{"compound": "GeSiO4", "space_group": "Cmmm", "system": "+1% uniaxial strain along [100]", "method": "GGA-PBEsol", "cell volume per atom [Å³/atom]": 8.7}
{"compound": "Au1 Na3 O2", "space_group": "No. 167", "method": "GGA-PBE", "cell volume per atom [Å³/atom]": 16.7, "experiment": "Au1 Na3 O2 (P42/mnm): volume = 17.97 Å³/atom (diffraction)"}
{"compound": "Mo1 S4 Te4 W3", "space_group": "No. 6", "system": "+3% uniaxial strain along [010]", "method": "PBE+D3(BJ)", "cell volume per atom [Å³/atom]": 21.5}
{"compound": "Ag1 Li2 Nb1 O4", "space_group": "No. 187", "system": "at 4 GPa", "method": "GGA-PBE", "cell volume per atom [Å³/atom]": 12.5}
{"compound": "C1 Mo3 N1 Ta1", "space_group": "No. 8", "system": "+0.75% biaxial strain in the (001) plane", "method": "PET-OMat-S (machine-learned potential)", "cell volume per atom [Å³/atom]": 12.7}
{"compound": "Zr3HfO8", "space_group": "P4/mmm", "method": "PET-OMAD-S+D3(BJ) (machine-learned potential)", "cell volume per atom [Å³/atom]": 10.6}
{"compound": "cubic perovskite SrCoO₃", "space_group": "No. 221", "system": "spins ferromagnetic", "method": "MS2", "cell volume per atom [Å³/atom]": 10.9, "experiment": "SrCoO3 (Pm-3m): volume = 11.23 Å³/atom (diffraction)"}
{"compound": "In1 Sb1", "space_group": "No. 59", "system": "-2.25% uniaxial strain along [100]", "method": "PET-OMAD-S (machine-learned potential)", "cell volume per atom [Å³/atom]": 26.5, "experiment": "unstrained In1 Sb1 (F-43m): volume = 33.98 Å³/atom (diffraction)"}
{"compound": "In2 N7 Sc5", "space_group": "No. 139", "system": "-2.25% biaxial strain in the (001) plane", "method": "PET-OMat-S (machine-learned potential)", "cell volume per atom [Å³/atom]": 11.7}
{"compound": "As3 Ga1 In5 N3", "space_group": "No. 8", "method": "PET-MAD-S 1.6 (machine-learned potential)", "cell volume per atom [Å³/atom]": 20.4}
{"compound": "Hg1 Ru2 Si1", "space_group": "No. 123", "system": "+2.4% uniaxial strain along [110]", "method": "GGA-PBEsol", "cell volume per atom [Å³/atom]": 14.6}
{"compound": "Ba2TiSnO6", "space_group": "Fm-3m", "method": "GGA-PBE", "cell volume per atom [Å³/atom]": 13.8}
{"compound": "Ge1 O8 Si2 Sn1", "space_group": "No. 44", "system": "-2% biaxial strain in the (001) plane", "method": "GGA-PBEsol", "cell volume per atom [Å³/atom]": 9.1}
{"compound": "Ge3Hf3N8", "space_group": "R-3m", "method": "SevenNet-l3i5 (machine-learned potential)", "cell volume per atom [Å³/atom]": 11.9}
{"compound": "Cu1 S1", "space_group": "No. 186", "method": "rev-vdW-DF2", "cell volume per atom [Å³/atom]": 17.4, "experiment": "Cu1 S1 (P63/mmc): volume = 17.04 Å³/atom (diffraction)"}
{"compound": "paraelectric hexagonal YMnO₃", "space_group": "No. 194", "system": "+2% biaxial strain in the (10-10) plane", "method": "PET-OMat-S (machine-learned potential)", "cell volume per atom [Å³/atom]": 13.1, "experiment": "unstrained YMnO3 (P63cm): volume = 12.41 Å³/atom (293 K, diffraction)"}
{"compound": "Mn1 Na1 O8 Sn3", "space_group": "No. 8", "method": "PBE+U", "cell volume per atom [Å³/atom]": 13.8}
{"compound": "N1 O2 Sr1 Ta1", "space_group": "No. 26", "method": "GGA-PBEsol", "cell volume per atom [Å³/atom]": 13.1}
{"compound": "HP3-SiS₂", "system": "-1.5% uniaxial strain along [100]", "method": "SevenNet-l3i5 (machine-learned potential)", "cell volume per atom [Å³/atom]": 23.1, "experiment": "unstrained SiS2 (I-42d): volume = 21.34 Å³/atom (diffraction)"}
{"compound": "β-NiAl", "method": "r²SCAN", "cell volume per atom [Å³/atom]": 11.7, "experiment": "volume = 11.96 Å³/atom (diffraction)"}
{"compound": "Ni1 Si2", "space_group": "No. 225", "system": "-1.2% uniaxial strain along [001]", "method": "RPBE", "cell volume per atom [Å³/atom]": 13.6, "experiment": "unstrained Ni1 Si2 (Fm-3m): volume = 13.17 Å³/atom (diffraction)"}
{"compound": "Ge1 N8 Si2 Sn3", "space_group": "No. 44", "system": "-0.8% biaxial strain in the (010) plane", "method": "GGA-PBEsol", "cell volume per atom [Å³/atom]": 10.9}
{"compound": "Ga3 Y1", "space_group": "No. 221", "system": "at 10 GPa", "method": "GGA-PBEsol", "cell volume per atom [Å³/atom]": 16.8}
{"compound": "Ge1 Zn2", "space_group": "No. 227", "method": "PET-MAD-S 1.6 (machine-learned potential)", "cell volume per atom [Å³/atom]": 16.3}
{"compound": "Ta3Mo3N4", "space_group": "P4mm", "method": "GGA-PBE", "cell volume per atom [Å³/atom]": 11.7}
{"compound": "Ge1 Si1", "space_group": "No. 156", "system": "+3% biaxial strain in the (0001) plane", "method": "GFN1-xTB (tight binding)", "cell volume per atom [Å³/atom]": 24.1}
{"compound": "As1 Ca2 Li2 Sb1", "space_group": "No. 25", "method": "PET-MAD-S 1.6 (machine-learned potential)", "cell volume per atom [Å³/atom]": 23.5}
{"compound": "laurite (RuS₂)", "system": "at 9 GPa", "method": "PET-OMAD-S+D3(BJ) (machine-learned potential)", "cell volume per atom [Å³/atom]": 13.5, "experiment": "RuS2 (Pa-3) at ambient pressure: volume = 14.72 Å³/atom (diffraction)"}
{"compound": "C1 Nb1 Ta1", "space_group": "No. 156", "system": "P3m1 order with 50% unlike pairs", "method": "PET-OMat-S (machine-learned potential)", "cell volume per atom [Å³/atom]": 14.1}
{"compound": "K2 Mn2 O7 Tb2", "space_group": "No. 164", "method": "PBE+U", "cell volume per atom [Å³/atom]": 21.2}
{"compound": "4H-Si", "space_group": "No. 194", "method": "PET-MAD-S 1.6 (machine-learned potential)", "cell volume per atom [Å³/atom]": 20.2, "experiment": "Si (Fd-3m): volume = 20.02 Å³/atom (298 K, diffraction)"}
{"compound": "Al1 Co1", "space_group": "No. 198", "method": "SevenNet-l3i5 (machine-learned potential)", "cell volume per atom [Å³/atom]": 12.3}